Crystal, Symmetry, System, Theory, Calculated E_g (direct) [eV], experiment
lead(II) bromide, "P42/mnm, #136", "+1% biaxial strain in the (001) plane, other dimensions held", HSE06@PBE, 3.340, "unstrained PbBr2 (Pnma): band gap 4.1 eV (8 K, two-photon excitation spectroscopy)"